* Ga2CuNi3Hf2 (P3m1), uniaxially strained by +1.5% along [0001], zero transverse strain: DFT-PBEsol calculated band gap 0.0 eV
* SnMn2SeS2 (C2/m): PBEsol+DMFT (remark: not the ground state) calculated band gap 0.0 eV
* Sn7STe6 (C2/m): DFT-r2SCAN E_form -0.3 eV atom⁻¹
* Na2FeC5N6H4O3 (Pnnm), -3% equibiaxial strain in (001), other strain components zero: DFT-PBEsol average electron effective mass 8.51 m₀
* YLuAsSb (R3m): DFT-PBEsol Debye temperature from elastic constants 277.5 K
* NiPtRh4 (Pm): DFT-PBEsol magnetic moment per atom 0.3 μB per atom
* Cd3In (Pm-3m), +2.4% biaxial strain in the (001) plane, other dimensions held: DFT-r2SCAN lowest optical-branch frequency at the BZ center (negative for an imaginary mode) 42.03 1/cm
* Tl3PoF (Pm-3m): DFT-HSE06 (remark: doubtful: the gap is so narrow that the bands may be crossed or inverted) calculated minimum direct energy gap 0.884 eV
* wolframite-type NiMoO4 (P2/c), at 10 GPa: PET-OMat-S (machine-learned potential) volume per atom 10 Å^3/atom
* Co7Pt (Fm-3m), +3% biaxial strain in the (001) plane: DFT-r2SCAN volume per atom 12 Å^3/atom
* hcp Mg (P63/mmc), +2% isotropic strain within the (0001) plane: DFT-r2SCAN (remark: doubtful: the k-mesh, or the interpolation on it, may be too coarse) volume per atom 23 Å^3/atom; vs lab value: unstrained Mg (P63/mmc): volume 23.24 Å³/atom (diffraction)
* Ti2YN3 (I4/mmm), using the YZr2N3 cell parameters: DFT-r2SCAN average nearest-neighbor distance 2.124 Å, average of the 6 shortest interatomic distances from the Ti site 2.312 Å